{"compound": "K2AlF5", "space_group": "P4/mmm", "method": "r2SCAN", "volumetric mass density [g/cm^3]": 2.59, "decomposition energy (negative if stable) [meV/atom]": 10, "crystal binding energy relative to isolated atoms [eV/atom]": 4.73, "measured": "K2AlF5 (K2AlF5-3, orthorhombic Pbcn): density = 2.97 g/cm³ (single crystal, 293 K, X-ray density, single-crystal X-ray diffraction)"}
{"compound": "ScGa₃", "space_group": "P6₃/mmc, #194", "method": "r2SCAN", "mean atomic volume [Å^3/atom]": 17.1, "measured": "ScGa3 (Pm-3m): volume = 17.17 Å³/atom (diffraction)"}
{"compound": "TiMoF6", "space_group": "P21/c", "method": "r²SCAN+U", "transport spin polarization for the optimal current direction [%]": 0.0, "maximum altermagnetic spin splitting [eV]": 0.00, "avg. altermagnetic splitting ΔE_avg [eV]": 0.000, "E(lowest non-altermagnetic order) − E(lowest altermagnetic order) [meV per magnetic atom]": -2.4}
{"compound": "hausmannite (Mn₃O₄)", "method": "r2SCAN", "mean atomic volume [Å^3/atom]": 11.1, "measured": "volume = 11.25 Å³/atom (295 K, diffraction)"}
{"compound": "cubic Cs₃Sb", "space_group": "Fm3̄m, #225", "method": "r²SCAN+rVV10", "shear elastic modulus [GPa]": 5.8, "modulus of elasticity [GPa]": 15.1}
{"compound": "Mn₂GeAs", "space_group": "P6̄m2, #187", "method": "r2SCAN", "mean atomic volume [Å^3/atom]": 16.7}
{"compound": "KAu₃S₂", "space_group": "P3̄m1, #164", "method": "an optimally tuned hybrid (PBE-based, with a spin-orbit correction)", "computed lowest direct band gap minus fundamental band gap from the optimally tuned hybrid [eV]": 0.51}
{"compound": "YCo₅", "space_group": "P6/mmm, #191", "method": "r2SCAN", "volumetric mass density [g/cm^3]": 7.72, "decomposition energy (negative if stable) [meV/atom]": 24, "crystal binding energy relative to isolated atoms [eV/atom]": 4.70, "electronic density of states at the Fermi level N(EF) [per eV per atom]": 1.35, "measured": "density = 7.69 g/cm³ (hexagonal)"}
{"compound": "Ra₂NbMoO₆", "space_group": "Fm3̄m, #225", "method": "r²SCAN+U", "volumetric mass density [g/cm^3]": 8.49, "decomposition energy (negative if stable) [meV/atom]": -68}
{"compound": "HfZr₂TaTe₂", "space_group": "P4mm, #99", "method": "r²SCAN+rVV10", "volumetric mass density [g/cm^3]": 9.21, "decomposition energy (negative if stable) [meV/atom]": 134, "crystal binding energy relative to isolated atoms [eV/atom]": 5.92, "electronic density of states at the Fermi level N(EF) [per eV per atom]": 0.64}
{"compound": "ordered K₀.₅Na₀.₅NO₃", "space_group": "R3̄, #148", "method": "r2SCAN", "Debye sound velocity [km/s]": 2.09, "highest acoustic velocity v_max over all propagation directions [km/s]": 5.29, "speed of the slowest acoustic mode in its slowest direction [km/s]": 1.18, "acoustic impedance Z (polycrystal) [MRayl]": 9.0, "amorphous limit of the lattice thermal conductivity at 300 K from the Cahill model [W m⁻¹ K⁻¹]": 0.72}
{"compound": "NaCrO₂(SO₄)", "space_group": "Ama2, #40", "method": "r²SCAN+U", "mean atomic volume [Å^3/atom]": 13.7}
{"compound": "Na₂Ir₃PdB₄", "space_group": "C2, #5", "method": "r2SCAN", "E_form [eV/atom]": -0.37}
{"compound": "NaPrTc₂O₆", "space_group": "R32, #155", "method": "r2SCAN", "mean atomic volume [Å^3/atom]": 11.9}
{"compound": "Li3Mn2O4", "space_group": "P-42c", "method": "r2SCAN", "total magnetic moment per atom [μB per atom]": 0.11}
{"compound": "Ba2AuP2", "space_group": "C2/m", "method": "PBE", "volumetric mass density [g/cm^3]": 5.86, "decomposition energy (negative if stable) [meV/atom]": 58, "crystal binding energy relative to isolated atoms [eV/atom]": 3.67, "electronic density of states at the Fermi level N(EF) [per eV per atom]": 0.13}
{"compound": "Sc₂CF₂", "space_group": "R3̄m, #166", "method": "r²SCAN+rVV10", "volumetric mass density [g/cm^3]": 3.28, "crystal binding energy relative to isolated atoms [eV/atom]": 6.28}
{"compound": "RbGdPt₆Be₂", "space_group": "P6/mmm, #191", "method": "r2SCAN", "computed bandgap energy [eV]": 0.00}
{"compound": "BaVNiAs₂", "space_group": "P4/nmm, #129", "method": "r2SCAN", "total magnetic moment per atom [μB per atom]": 0.00}
{"compound": "Fe2AlTe4", "space_group": "Fd-3m", "method": "r2SCAN", "volumetric mass density [g/cm^3]": 5.78, "decomposition energy (negative if stable) [meV/atom]": 121, "crystal binding energy relative to isolated atoms [eV/atom]": 3.30, "electronic density of states at the Fermi level N(EF) [per eV per atom]": 0.26}
{"compound": "Bi₂GaAlO₆", "space_group": "Pm, #6", "method": "r²SCAN+rVV10", "IR intensity of the strongest mode [km/mol per formula unit]": 1472, "volume-normalised total infrared band strength [km/mol per Å³]": 76.12, "fraction of the total IR intensity in the strongest line [%]": 16, "maximum phonon frequency ω_max at the Gamma point (no NAC) [cm^-1]": 751}
{"compound": "LaThTeBr5", "space_group": "Pm", "method": "HSE06", "computed bandgap energy [eV]": 2.85}
{"compound": "V₃Fe₂Si₃N", "space_group": "P6₃/mcm, #193", "method": "PBEsol", "maximum local magnetic moment [μB]": 0.98, "μ_0M_s [T]": 0.21, "abs((N_↑ − N_↓)/(N_↑ + N_↓)) at EF [%]": 21, "energy by which FM order is favored over the best competing order [meV per magnetic atom]": 7}
{"compound": "AgCuHgCl4", "space_group": "I-4", "method": "HSE06", "total magnetic moment per atom [μB per atom]": 0.00}
{"compound": "Tl4SnTe2Se", "space_group": "I4/mcm", "method": "PBE", "total magnetic moment per atom [μB per atom]": 0.00}
{"compound": "CuTeI", "space_group": "P4₁, #76", "method": "r²SCAN+rVV10", "mean atomic volume [Å^3/atom]": 30.3}
{"compound": "AcNb₄O₆", "space_group": "P4/mmm, #123", "method": "r2SCAN", "mean atomic volume [Å^3/atom]": 12.9}
{"compound": "VFeBC", "space_group": "Cmcm, #63", "method": "r2SCAN", "mean atomic volume [Å^3/atom]": 8.5}
{"compound": "CaCuAs", "space_group": "P6₃/mmc, #194", "method": "PBE", "computed bandgap energy [eV]": 0.00}
{"compound": "LiBiS₂", "space_group": "P2/m, #10", "method": "PBE", "volumetric mass density [g/cm^3]": 4.88, "decomposition energy (negative if stable) [meV/atom]": 23, "crystal binding energy relative to isolated atoms [eV/atom]": 3.29}
{"compound": "LuOF", "space_group": "I4₁md, #109", "method": "HSE06", "computed minimum vertical gap between the valence and conduction bands [eV]": 5.83}
{"compound": "Ba2Eu2P2O", "space_group": "I4/mmm", "method": "r²SCAN+rVV10", "volumetric mass density [g/cm^3]": 5.79, "decomposition energy (negative if stable) [meV/atom]": -50, "crystal binding energy relative to isolated atoms [eV/atom]": 4.62, "electronic density of states at the Fermi level N(EF) [per eV per atom]": 0.19}